Ba$_{4}$I$_{2}$OPt (space group P2/m, no. 10) | MACE-MPA-0 (machine-learned potential) | formation energy: -1.6 eV per atom
W2TiO6 (space group P-6m2) | rVV10 | formation energy: -2.2 eV per atom
C$_{2}$N$_{2}$Nb$_{3}$V (space group P3m1, no. 156) | BEEF-vdW | formation energy: -0.6 eV per atom
Ga$_{2}$In$_{2}$SSe$_{5}$ (space group P-3m1, no. 164) | HSE06+D3(BJ) (remark: doubtful: it includes the strain energy of another functional's geometry) | formation energy: -0.6 eV per atom
K2O8IBr (space group I-4m2) | MACE-MPA-0+D3(BJ) (machine-learned potential) | formation energy: -0.8 eV per atom
Pd3Au2Ga2 (space group C2/m) | PET-OMAD-S (machine-learned potential) | formation energy: -0.4 eV per atom
Cd$_{4}$Hg$_{3}$S$_{6}$Se (space group R3m, no. 160) | SOGGA11 (remark: doubtful: it includes the strain energy of another functional's geometry) | formation energy: -0.4 eV per atom
double perovskite AlO$_{6}$Sr$_{2}$Ta (space group Fm-3m, no. 225) | SevenNet-l3i5 (machine-learned potential) | formation energy: -3.1 eV per atom
Cl$_{6}$Hf$_{2}$Rb (space group P-31m, no. 162) | PBEsol | formation energy: -1.6 eV per atom
MoTe$_{6}$Ti$_{2}$ (space group P-6m2, no. 187) | PET-OMat-S (machine-learned potential) (remark: doubtful: it includes the strain energy of another functional's geometry) | formation energy: -0.5 eV per atom
Au$_{6}$In (space group R-3, no. 148) | PET-OMat-S (machine-learned potential) | formation energy: 0.0 eV per atom
Be$_{2}$Pb$_{5}$S$_{5}$Se$_{2}$ (space group Cm, no. 8) | PBEsol | formation energy: -0.5 eV per atom
Al$_{2}$Ti$_{3}$W (space group P4/mmm, no. 123) | PBEsol | formation energy: -0.3 eV per atom
InGa3Sb3As (space group R3m) | HSE06 (remark: doubtful: it includes the strain energy of another functional's geometry) | formation energy: -0.3 eV per atom
Co2Cu3NiAl6 (space group Pm) | OFR2 (remark: doubtful: it includes the strain energy of another functional's geometry) | formation energy: -0.4 eV per atom
Y8AsP3Sb4 (space group I4/mmm) | PBEsol | formation energy: -1.3 eV per atom
chalcopyrite LiInS2 (space group I-42d) | PBEsol | formation energy: -1.0 eV per atom
Cu$_{4}$In$_{2}$Ni$_{5}$Sb (space group P3m1, no. 156) | revTPSS (remark: doubtful: it includes the strain energy of another functional's geometry) | formation energy: 0.0 eV per atom
AlSBr (space group P3m1) | PET-OMAD-S+D3(BJ) (machine-learned potential) | formation energy: -1.2 eV per atom
MoWSi4 (space group P4/nmm) | HSE06 (remark: doubtful: it includes the strain energy of another functional's geometry) | formation energy: -0.5 eV per atom
Li$_{2}$NaRh$_{3}$Te$_{6}$ (space group R-3, no. 148) | PBEsol | formation energy: -0.6 eV per atom
Hf$_{3}$N$_{2}$Ta$_{2}$Zr$_{3}$ (space group Fmmm, no. 69) | PBEsol | formation energy: -0.7 eV per atom
FeNi$_{9}$Zr$_{2}$ (space group P4/mmm, no. 123) | LDA (remark: doubtful: it includes the strain energy of another functional's geometry) | formation energy: -0.3 eV per atom
CuRh$_{5}$ (space group P-3m1, no. 164) | HSE06 | formation energy: 0.0 eV per atom
cotunnite-type Cl$_{2}$Sn (space group Pnma, no. 62), P21/c starting geometry | SevenNet-l3i5 (machine-learned potential) (remark: doubtful: it includes the strain energy of another functional's geometry) | formation energy: -1.0 eV per atom; vs lab value: formation enthalpy -325 kJ/mol (298 K)
AuNV$_{3}$ (space group Pm-3m, no. 221) | PBEsol | formation energy: -0.7 eV per atom
Al$_{4}$CoNiRh$_{2}$ (space group R-3m, no. 166) | HSE06 | formation energy: -0.9 eV per atom
C$_{4}$HfTaW$_{2}$ (space group C2/m, no. 12) | PBEsol | formation energy: -0.4 eV per atom
Al$_{2}$Lu$_{3}$NY$_{3}$ (space group Fmm2, no. 42) | HSE06 | formation energy: -0.6 eV per atom
ScSb (space group P63/mmc) | PBEsol | formation energy: -1.0 eV per atom; vs lab value: ScSb (Fm-3m): formation enthalpy -224 kJ/mol (298 K, direct synthesis calorimetry)
Ag$_{2}$N$_{2}$Ti (space group P-3m1, no. 164) | HSE06 | formation energy: -0.2 eV per atom
AgScSe$_{4}$Sn$_{2}$ (space group P-1, no. 2), chemically ordered, P-1 | BLYP (remark: doubtful: it includes the strain energy of another functional's geometry) | formation energy: -0.7 eV per atom